First-principles data

## Bi3AlO6 (space group R3), Sn substituting for Bi (site 3 of 3), 1 in 9
PET-OMat-S (machine-learned potential) results
substitution energy: -0.2 eV

## Ca2Ni5Zn5 (space group P-3m1)
PBEsol results
electronic DOS in a window of about ±0.4 eV centered on the Fermi energy: 0.609 states/eV per atom

## BaCuTeF (space group P4/nmm)
LDA results
lattice parameter along the a axis: 4.322 Å
unit-cell parameter c: 9.138 Å
ρ: 6.762 g/cc
mean nearest-neighbour (NN) spacing: 2.608 Å
minimum nearest-neighbour distance: 2.605 Å
experiment: a = 4.43, c = 9.371 Å (cell quoted from ICSD entry 245624)

## (11-20)-oriented CoPtSi4 surface (space group R-3m), 7.8-Å-thick slab
PBE results
electronic DOS in a window of about ±0.2 eV centered on the Fermi energy: 0.422 states/eV per atom

## CoFe, (010)-oriented slab, around 8 Å thick, {110} surface in the parent cubic setting, substitutional Al on the outermost Fe sites
PBE results
net magnetization: 1.2 μB per atom

## SnCuO2 (space group Cm), 2D sheet, layer count 2
rev-vdW-DF2 results
remark: doubtful: the k-mesh, or the interpolation on it, may be too coarse
electronic DOS in a window of about ±0.2 eV centered on the Fermi energy: 0.295 states/eV per atom

## InGaN2 (space group P-4m2), neutral In vacancy, 32-atom cell
r2SCAN results
total spin magnetic moment of the cell: 3 μ_B
max. atomic spin moment ms: 0.257 μ_B

## Hf2Zr2N3 (space group R3m)
PET-MAD-S 1.6 (machine-learned potential) results
lowest zone-centre optic mode frequency (negative when imaginary): 55.22 cm⁻¹

## HfZr2N3 (space group I4/mmm)
PBE results
electronic DOS in a window of about ±0.4 eV centered on the Fermi energy: 0.312 states/eV per atom

## ordered Ga0.5Al0.5N, (11-20)-oriented slab, approximately 8 Å thick, with Sc on the outermost Ga sites
r2SCAN results
IP: 4.5 eV

## (11-20)-oriented ordered PbSe0.5Te0.5 surface (space group R-3m), 4.4-Å-thick slab
PBE results
electron affinity (EA): 3.4 eV

## eta-Hf3N2 (space group R-3m), neutral Hf vacancy (VHf) (6-fold site), supercell of 35 atoms, under nitrogen-rich conditions
r2SCAN results
ΔEf: 0.6 eV

## ordered CdSe0.8Te0.2 (space group I-4m2)
PBE0 results
calculated maximum gap around the Fermi energy: 1.819 eV
calculated E_gap (HOMO-LUMO): 1.819 eV
experiment: CdSe0.8Te0.2 (alloy, P63mc): band gap 1.56 eV (film, optical absorption)

## (11-20)-oriented RuIr surface (space group P-6m2), 5.4-Å-thick slab
PBE results
electronic DOS in a window of about ±0.2 eV centered on the Fermi energy: 1.562 states/eV per atom

## NbMoAs2 (space group Imm2), (100) surface, 10.0 Å film
r2SCAN results
electronic DOS in a window of about ±0.2 eV centered on the Fermi energy: 0.714 states/eV per atom

## (100)-oriented TiNbO4 surface (space group I-4m2), 7.9-Å-thick slab
PBEsol results
remark: doubtful
electronic DOS in a window of about ±0.2 eV centered on the Fermi energy: 0.275 states/eV per atom

## Si5C4Ge (space group Cm)
PBEsol results
electronic DOS in a window of about ±0.4 eV centered on the Fermi energy: 0.103 states/eV per atom

## ordered Sc0.6Al0.4N (space group Immm)
PBEsol results
formation enthalpy: -1.7 eV per atom

## C (space group R-3m), substitutional N (NC) (site 2 of 2), 1/64 substitution
rVV10 results
lattice parameter along the a axis: 2.468 Å
unit-cell parameter c: 20.66 Å
average nearest-neighbor distance at the 3-coordinate dopant site: 1.415 Å
ΔV/V (per-atom volumes): -0.065 %

## (001)-oriented SrI2 surface (space group Pnma), 17.0-Å-thick slab
PET-MAD-S 1.6+D3(BJ) (machine-learned potential) results
specific surface energy: 0.5 J m⁻²

## ZrSiO4 (space group P321)
LAK results
atomic volume: 20 Å3/atom
experiment: ZrSiO4 (I41/amd): volume 10.93 Å³/atom (diffraction)

## SnO2 (space group P63mc), sheet, 1 layer
rev-vdW-DF2 results
mh* (harmonic average over directions): 3.605 m_e

## (11-20)-oriented AlB2 surface (space group P6/mmm), 10.5-Å-thick slab
LDA results
work function φ: 4.9 eV

## ordered CdSe0.25S0.5Te0.25 (space group Pm)
HSE06@PBE results
calculated band gap: 1.0 eV